First-principles data

Ga6P2As3Sb (space group P-4m2), +3% biaxial strain in the (001) plane
functional: DFT-HSE06
lattice constant a: 4.140 Å
lattice constant c: 16.62 Å
density: 4.820 g/cm³
mean distance to the nearest neighbour: 2.473 Å
shortest distance from Sb to its first shell of neighbours: 2.612 Å
longest distance from Sb to its first shell of neighbours: 2.612 Å

Ga1 S1 Sb3 Te5 (space group No. 160)
functional: r2SCAN+rVV10
lattice constant a: 4.148 Å
lattice constant c: 59.82 Å
density: 6.175 g/cm³
mean distance to the nearest neighbour: 2.894 Å
shortest distance from Te to its first shell of neighbours: 2.757 Å
longest distance from Te to its first shell of neighbours: 3.177 Å

C1 Sn7 (space group No. 215)
functional: DFT-r2SCAN
lattice constant a: 6.196 Å
density: 5.885 g/cm³
mean distance to the nearest neighbour: 2.506 Å
shortest distance from Sn to its first shell of neighbours: 2.313 Å
longest distance from Sn to its first shell of neighbours: 2.828 Å

Pb1 Sb4 Sn1 Zn2 (space group No. 82), at a pressure of 1.5 GPa
functional: DFT-r2SCAN
lattice constant a: 6.284 Å
lattice constant c: 12.67 Å
density: 6.262 g/cm³
mean distance to the nearest neighbour: 2.673 Å
shortest distance from Pb to its first shell of neighbours: 2.889 Å
longest distance from Pb to its first shell of neighbours: 2.889 Å

As2 O8 Sr1 Zr1 (space group No. 12), at a pressure of 8 GPa
functional: DFT-r2SCAN
lattice constant a: 7.712 Å
lattice constant b: 5.540 Å
lattice constant c: 7.368 Å
density: 4.837 g/cm³
mean distance to the nearest neighbour: 1.770 Å
shortest distance from Zr to its first shell of neighbours: 2.031 Å

Nb6Cr (space group C2/m), +0.5% uniaxial strain along [100]
functional: DFT-r2SCAN
lattice constant a: 10.29 Å
lattice constant b: 3.232 Å
lattice constant c: 7.287 Å
density: 8.452 g/cm³
mean distance to the nearest neighbour: 2.735 Å
shortest distance from Nb to its first shell of neighbours: 2.707 Å

Ge1 Pb1 Si2 Sn4 (space group No. 8), +3% (001) biaxial strain
functional: DFT-r2SCAN
lattice constant a: 14.99 Å
lattice constant b: 4.488 Å
lattice constant c: 7.517 Å
density: 5.427 g/cm³
mean distance to the nearest neighbour: 2.629 Å
shortest distance from Si to its first shell of neighbours: 2.459 Å

PtTe2 (space group P-3m1)
functional: r2SCAN+D3(BJ)
lattice constant a: 4.038 Å
lattice constant c: 5.285 Å
density: 10.02 g/cm³
mean distance to the nearest neighbour: 2.700 Å
mean distance from Te to its 3 nearest neighbours: 2.700 Å
experiment: a = 4.026, c = 5.221 Å (Cd(OH)2 type, 293 K, X-ray powder diffraction), density 10.16 g/cm³ (moncheite)

As2 Cu1 Ga3 Te2 (space group No. 115), -0.5% (110) biaxial strain
functional: DFT-r2SCAN
lattice constant a: 4.119 Å
lattice constant c: 11.71 Å
density: 5.665 g/cm³
mean distance to the nearest neighbour: 2.496 Å
shortest distance from Cu to its first shell of neighbours: 2.533 Å
longest distance from Cu to its first shell of neighbours: 2.533 Å

ordered PbS0.125Se0.75Te0.125 (space group No. 65)
functional: DFT-r2SCAN
lattice constant a: 8.762 Å
lattice constant b: 24.80 Å
lattice constant c: 4.380 Å
density: 7.995 g/cm³
mean distance to the nearest neighbour: 3.071 Å

L12 TaCo3
functional: DFT-r2SCAN
lattice constant a: 3.600 Å
density: 12.73 g/cm³
mean distance to the nearest neighbour: 2.546 Å
shortest distance from Ta to its first shell of neighbours: 2.546 Å
longest distance from Ta to its first shell of neighbours: 2.546 Å
experiment: a = 3.647 Å (α, Cu3Au type, metastable phase, X-ray diffraction), density 12.25 g/cm³ (α, Cu3Au type, X-ray density, metastable phase, X-ray diffraction)

Cd4 Sn1 Te5 (space group No. 44)
functional: DFT-HSE06
lattice constant a: 4.652 Å
lattice constant b: 24.22 Å
lattice constant c: 6.633 Å
density: 5.361 g/cm³
mean distance to the nearest neighbour: 2.865 Å

S2 Se4 Sn2 Zr1 (space group No. 164)
functional: r2SCAN+rVV10
lattice constant a: 3.759 Å
lattice constant c: 18.33 Å
density: 5.245 g/cm³
mean distance to the nearest neighbour: 2.651 Å

Al1 N5 Sc2 Y2 (space group No. 166)
functional: DFT-HSE06
lattice constant a: 3.242 Å
lattice constant c: 39.38 Å
density: 5.070 g/cm³
mean distance to the nearest neighbour: 2.259 Å

Ge1 Sb1 Te3 (space group No. 160), -2.4% axial strain in the [1-100] direction
functional: r2SCAN+rVV10
lattice constant a: 4.031 Å
lattice constant c: 31.37 Å
density: 6.397 g/cm³
mean distance to the nearest neighbour: 2.904 Å
shortest distance from Te to its first shell of neighbours: 2.769 Å
longest distance from Te to its first shell of neighbours: 3.121 Å

Sc2 Si1 Te1 (space group No. 166)
functional: DFT-r2SCAN
lattice constant a: 3.994 Å
lattice constant c: 20.13 Å
density: 4.400 g/cm³
mean distance to the nearest neighbour: 2.790 Å
mean distance from Si to its 6 nearest neighbours: 2.724 Å

Ga1 Ge1 Pt6 (space group No. 121)
functional: DFT-PBEsol
lattice constant a: 5.484 Å
lattice constant c: 7.916 Å
density: 18.31 g/cm³
mean distance to the nearest neighbour: 2.568 Å

CoAsO4 (space group C2/m), at 4 GPa
functional: r2SCAN+D3(BJ)
lattice constant a: 9.750 Å
lattice constant b: 2.811 Å
lattice constant c: 4.818 Å
density: 5.693 g/cm³
mean distance to the nearest neighbour: 1.843 Å
shortest distance from Co to its first shell of neighbours: 1.886 Å

Zn6S5Se (space group R3m)
functional: DFT-r2SCAN
lattice constant a: 3.841 Å
lattice constant c: 56.57 Å
density: 4.352 g/cm³
mean distance to the nearest neighbour: 2.341 Å

Al3 As2 P1 (space group No. 119), at a pressure of 2 GPa
functional: DFT-r2SCAN
lattice constant a: 3.936 Å
lattice constant c: 16.67 Å
density: 3.365 g/cm³
mean distance to the nearest neighbour: 2.400 Å
shortest distance from P to its first shell of neighbours: 2.373 Å
longest distance from P to its first shell of neighbours: 2.373 Å

Na1 P1 Pt1 S4 (space group No. 140), at a pressure of 0.5 GPa
functional: DFT-r2SCAN
lattice constant a: 7.233 Å
lattice constant c: 12.43 Å
density: 3.855 g/cm³
mean distance to the nearest neighbour: 2.243 Å
shortest distance from Pt to its first shell of neighbours: 2.329 Å
longest distance from Pt to its first shell of neighbours: 2.329 Å

Mo5 Ta1 (space group No. 65), -1% (001) biaxial strain
functional: DFT-r2SCAN
lattice constant a: 4.439 Å
lattice constant b: 9.427 Å
lattice constant c: 4.528 Å
density: 11.58 g/cm³
mean distance to the nearest neighbour: 2.709 Å
shortest distance from Mo to its first shell of neighbours: 2.694 Å

ordered Ge0.625Si0.375 (space group No. 38)
functional: DFT-r2SCAN
lattice constant a: 3.946 Å
lattice constant b: 7.887 Å
lattice constant c: 11.16 Å
density: 4.280 g/cm³
mean distance to the nearest neighbour: 2.398 Å

Ag1 Se2 Y1 (space group No. 12), -0.5% (010) biaxial strain
functional: DFT-r2SCAN
lattice constant a: 15.50 Å
lattice constant b: 4.204 Å
lattice constant c: 7.181 Å
density: 5.649 g/cm³
mean distance to the nearest neighbour: 2.696 Å
shortest distance from Y to its first shell of neighbours: 2.864 Å
experiment: unstrained Ag1 Se2 Y1 (orthorhombic, AgErSe2 type, P212121): density 5.79 g/cm³ (X-ray density)

C1 Li1 Sc1 (space group No. 216), -2% axial strain in the [111] direction
functional: DFT-r2SCAN
lattice constant a: 5.306 Å
density: 2.843 g/cm³
mean distance to the nearest neighbour: 2.254 Å
shortest distance from Li to its first shell of neighbours: 2.245 Å
longest distance from Li to its first shell of neighbours: 2.315 Å
mean transverse strain: 0.637 %

Au2HPS4 (space group P1)
functional: DFT-PBEsol
remark: doubtful
lattice constant a: 5.878 Å

Pt2 S2 Te4 Zr1 (space group No. 156), +0.75% (0001) biaxial strain
functional: r2SCAN+rVV10
lattice constant a: 3.871 Å
lattice constant c: 16.86 Å
density: 8.010 g/cm³
mean distance to the nearest neighbour: 2.674 Å
shortest distance from Zr to its first shell of neighbours: 2.885 Å
longest distance from Zr to its first shell of neighbours: 2.886 Å

S4 Se2 Sn2 Ti1 (space group No. 164)
functional: rVV10
lattice constant a: 3.713 Å
lattice constant c: 17.71 Å
density: 4.487 g/cm³
mean distance to the nearest neighbour: 2.605 Å

wolframite-type ScTaO4 (space group P2/c), -2% uniaxial strain along [010]
functional: DFT-r2SCAN
lattice constant a: 4.853 Å
lattice constant b: 5.576 Å
lattice constant c: 5.121 Å
density: 6.951 g/cm³
mean distance to the nearest neighbour: 1.951 Å
shortest distance from Sc to its first shell of neighbours: 2.076 Å

Cl2 H4 Mg1 O2 (space group No. 12)
functional: DFT-r2SCAN
remark: doubtful: two programs disagree under PBEsol
lattice constant a: 7.376 Å
experiment: a = 7.389, b = 8.55, c = 3.649 Å (powder, on the paper's own axes)

ordered Ge0.3Si0.7 (space group No. 44)
functional: DFT-HSE06
lattice constant a: 3.893 Å
lattice constant b: 3.895 Å
lattice constant c: 27.54 Å
density: 3.297 g/cm³
mean distance to the nearest neighbour: 2.377 Å
shortest distance from Ge to its first shell of neighbours: 2.392 Å

Bi1 Mg2 Na2 Sb1 (space group No. 99)
functional: DFT-r2SCAN
lattice constant a: 4.674 Å
lattice constant c: 7.706 Å
density: 4.196 g/cm³
mean distance to the nearest neighbour: 3.009 Å